According to BLYP, alunite (KAl3(SO4)2(OH)6) has a bulk elastic modulus of 46 GPa.

At the PET-OMat, Reuss's bound at 300 K, on a structure that the potential relaxed and DFT didn't level, o-Fe7C3 (space group Pnma, no. 62) shows a bulk elastic modulus of 237 GPa. In experiments on Fe7C3 (hexagonal, ferromagnetic, P63mc), the bulk modulus is 186 GPa (300 K, powder XRD in diamond-anvil cell).

At the revPBE level, orthorhombic beryllium silicon nitride (space group Pna2_1, no. 33) shows a bulk elastic modulus of 213 GPa.

According to DFT (LDA), beta-palladium hydride has a bulk elastic modulus of 220 GPa. Experimentally, it has a bulk modulus of 147 GPa (X-ray diffraction to 100 GPa).

At the r2SCAN0 level, CaTiSiO5 (space group C2/c) shows a bulk elastic modulus of 146 GPa. Experimentally, it has a bulk modulus of 131.4 GPa (titanite A2/a, isothermal, high-pressure A2/a phase, fit to data above 3.6 GPa, K' fixed at 4, high-pressure X-ray diffraction).

At the DFT-PBEsol level, hcp Re (space group P63/mmc) shows a bulk elastic modulus of 394 GPa. Measurements on it find a bulk modulus of 372 GPa (300 K).

At the r2SCAN+U, Reuss's bound at 300 K level, layered LCO (space group R-3m, no. 166) shows a bulk elastic modulus of 148 GPa. In experiments on LiCoO2 (R-3m), the bulk modulus is 149 GPa (powder, high-pressure X-ray diffraction).

According to r2SCAN0, Ca3Al2Si3O12 (space group Ia-3d, no. 230) has a bulk elastic modulus of 180 GPa. Experiment gives it a bulk modulus of 168.4 GPa (grossular, garnet, single crystal, 298 K, adiabatic, 99 mol% grossular).

At the PET-OMAD, Reuss's bound at 300 K, on a structure that the potential relaxed and DFT didn't level, rock-salt potassium iodide shows a bulk elastic modulus of 10 GPa. Measurements on it find a bulk modulus of 11.7 GPa (NaCl structure, 298 K, adiabatic).

According to PBE+D3, NaAl11O17 (sodium beta-alumina) (space group P6_3/mmc, no. 194) has a bulk elastic modulus of 154 GPa. As measured, NaAl11O17 (P63/mmc) has a bulk modulus of 150 GPa (beta alumina, ceramic, nominal composition).

According to rev-vdW-DF2, hcp dysprosium (space group P6_3/mmc, no. 194) has a bulk elastic modulus of 42 GPa. Experiment gives it a bulk modulus of 40.5 GPa (α, 298 K).

At the r2SCAN+rVV10 level, half-Heusler ZrCoSb (space group F-43m, no. 216) shows a bulk elastic modulus of 150 GPa. Experiment gives it a bulk modulus of 135 GPa.

At the DFT-r2SCAN level, zinc-blende ZnS (space group F-43m) shows a bulk elastic modulus of 79 GPa. In the lab, ZnS (F-43m) shows a bulk modulus of 77.1 GPa (cubic).

According to r2SCAN+D3, alpha-molybdenum disilicide (space group I4/mmm, no. 139) has a bulk elastic modulus of 228 GPa. Measurements on MoSi2 (I4/mmm) find a bulk modulus of 193.5 GPa (tetragonal, sample density 6.041 g/cm3, about 97% dense).

According to B3LYP, orthorhombic CsPbBr3 (space group Pnma) has a bulk elastic modulus of 17 GPa. When it is measured, the bulk modulus is 17.5 GPa (orthorhombic perovskite, 300 K, high-pressure synchrotron powder XRD).

According to revTPSS, C16 Zr2Ni (space group I4/mcm) has a bulk elastic modulus of 130 GPa. When it is measured, the bulk modulus is 119 GPa (CuAl2 type (C16), extrapolated to 0 K).

According to vdW-DF3-opt2, AlB2-type hafnium diboride (space group P6/mmm, no. 191) has a bulk elastic modulus of 260 GPa. As measured, it has a bulk modulus of 282 GPa (powder, radial X-ray diffraction under pressure).

According to BLYP, ilmenite-type magnesium metatitanate has a bulk elastic modulus of 152 GPa. In experiments on it, the bulk modulus is 161 GPa (single crystal, high-pressure single-crystal X-ray diffraction).

According to SCAN, Zr2InC MAX phase (space group P6_3/mmc, no. 194) has a bulk elastic modulus of 129 GPa. In experiments on Zr2InC (P63/mmc), the bulk modulus is 127 GPa (MAX phase).

At the rev-vdW-DF2 level, chalcopyrite copper indium diselenide (space group I-42d, no. 122) shows a bulk elastic modulus of 57 GPa. When it is measured, the bulk modulus is 53.6 GPa (chalcopyrite).

According to LAK, Reuss's bound, as under hydrostatic pressure, crednerite CuMnO2 has a bulk elastic modulus of 99 GPa. As measured, it has a bulk modulus of 116 GPa (monoclinic distorted delafossite, powder, synchrotron XRD in diamond anvil cell).

At the r2SCAN+rVV10 level, galenobismutite (PbBi2S4) shows a bulk elastic modulus of 34 GPa. Experiment gives it a bulk modulus of 43.9 GPa (galenobismutite, single crystal, single-crystal X-ray diffraction).

At the LAK level, triclinic copper(II) tungstate shows a bulk elastic modulus of 114 GPa. Measurements on it find a bulk modulus of 139 GPa.

At the r2SCAN+D4 level, η-Ti4Ni2O shows a bulk elastic modulus of 175 GPa.

At the PBE+D3 level, ferrite (iron) shows a bulk elastic modulus of 213 GPa. Experimentally, it has a bulk modulus of 172 GPa (α, 293 K).

At the DFT-r2SCAN level, half-Heusler ErPdBi shows a bulk elastic modulus of 90 GPa.

According to r2SCAN+D3, YbAgGe (space group P-62m, no. 189) has a bulk elastic modulus of 81 GPa.

According to rev-vdW-DF2, skutterudite rhodium triarsenide has a bulk elastic modulus of 120 GPa. As measured, it has a bulk modulus of 130 GPa (skutterudite).

At the BLYP level, rock-salt tantalum monocarbide (space group Fm-3m, no. 225) shows a bulk elastic modulus of 299 GPa. In the lab, it shows a bulk modulus of 344 GPa (room-temperature experiment of Brown et al. 1966).

According to SCAN, Os (osmium) (space group P6_3/mmc, no. 194) has a bulk elastic modulus of 465 GPa. As measured, Os (P63/mmc) has a bulk modulus of 375 GPa (hcp, 298 K, adiabatic).

According to DFT-r2SCAN, EuB6 (europium hexaboride) (space group Pm-3m, no. 221) has a bulk elastic modulus of 159 GPa. Experiment gives it a bulk modulus of 167 GPa (200 K, from elastic constants).

At the DFT-PBE level, filled skutterudite CeFe4P12 (space group Im-3, no. 204) shows a bulk elastic modulus of 160 GPa. When it is measured, the bulk modulus is 162 GPa (filled skutterudite, high-pressure X-ray diffraction).